C14H8S2 (P21/c), cell parameters taken from C14H8Se2
functional: HSE06+D3(BJ)
calculated smallest direct gap: 3.491 eV
shear modulus (Hill average): 3.14 GPa
Young's modulus (Hill average): 8.17 GPa
Poisson's ratio (Hill average): 0.301
experiment: unstrained C14H8S2 (P21/c): optical gap = 3.25 eV (powder, absorption edge in diffuse reflectance)

Ge2SeTe (Cm), -1.5% equibiaxial strain in (001)
functional: EV93
calculated smallest direct gap: 0.678 eV

MgLa2HfO6 (R3)
functional: hybrid DFT (HSE06)
calculated smallest direct gap: 6.448 eV
median energy of the optical transitions: 10.41 eV

MgCd2F6 (P-31m), cell parameters taken from MgZn2F6
functional: hybrid DFT (HSE06)
calculated smallest direct gap: 6.900 eV

Ba3ZrTi2O9 (Pmm2)
functional: WC
calculated smallest direct gap: 2.513 eV

Cu2HgSiS4 (I-42m), at p = 8 GPa
functional: r2SCANh
calculated smallest direct gap: 1.700 eV

CdTiO3 (Pmc21)
functional: DFT (LDA)
calculated smallest direct gap: 2.274 eV
experiment: CdTiO3 (Pnma): band gap = 2.8 eV (powder, diffuse reflectance)

CuCd2InSe4 (Cm)
functional: hybrid DFT (HSE06)
calculated smallest direct gap: 0.685 eV
experiment: CuCd2InSe4 (alloy, F-43m): band gap = 1.05 eV

SiGeO4 (Cmmm)
functional: PBE0
calculated smallest direct gap: 5.547 eV

RbAgHgSe2 (I-4m2)
functional: hybrid DFT (HSE06)
calculated smallest direct gap: 0.954 eV

C11H12FIN4O3 (P1)
functional: revM11
calculated smallest direct gap: 9.512 eV

C2H6Hg (P21/c), sheared by +1.12% between the [001] and [010] axes
functional: DD-r2SCANH
calculated smallest direct gap: 6.908 eV

Se3Te2 (Cc), +3.6% biaxial strain in the (001) plane
functional: DD-r2SCANH
calculated smallest direct gap: 1.795 eV
experiment: Te0.4Se0.6 (alloy, P3121): band gap = 1.25 eV (film, transmittance and reflectance)

C26H10N4Se4 (P-1), cell parameters taken from C26H10N4S4
functional: HISS+SOC
calculated smallest direct gap: 0.887 eV

Ba2ScBiSn2O9 (Cmmm)
functional: WC
calculated smallest direct gap: 2.382 eV

Cd4MgS4Te (Imm2)
functional: WC
calculated smallest direct gap: 0.773 eV

BaLi4Sb2 (C2/m), cell parameters taken from BaIn4Sb2
functional: hybrid DFT (HSE06)
calculated smallest direct gap: 0.267 eV

Hg2Ga2S3Se (R3m)
functional: HSE06+D3(BJ)
calculated smallest direct gap: 0.553 eV
hole mass (harmonic mean over directions): 0.593 m_e

CuCN (P6mm), biaxially strained by +2.4% in the (11-20) plane, cell otherwise fixed
functional: DFT (r2SCAN)
calculated smallest direct gap: 1.918 eV

La3Al15Zr5O37 (Cc)
functional: HISS
remark: doubtful: the cells may differ in a second way, such as a distortion that only some of them made, so their differences needn't come from the stated change
calculated smallest direct gap: 6.295 eV

cubic KCdF3 (Pm-3m)
functional: hybrid DFT (HSE06)
calculated smallest direct gap: 6.833 eV

Pb3In4O9 (R32)
functional: DD-RSH-CAM
calculated smallest direct gap: 3.606 eV

SnPbGe4Si10 (Amm2)
functional: DFT-PBEsol
calculated smallest direct gap: 0.304 eV

Sr2SnO4 (P42/ncm), +0.5% uniaxial strain along [001]
functional: hybrid DFT (HSE06)
calculated smallest direct gap: 4.589 eV
median energy of the optical transitions: 10.89 eV
energy relative to the unstrained cell: 0.152 meV/atom
uniaxial stress, positive in tension: 0.779 GPa
experiment: unstrained Sr2SnO4 (Cmce): optical gap = 4.6 eV (roughly, at an unstated temperature, by optical absorption)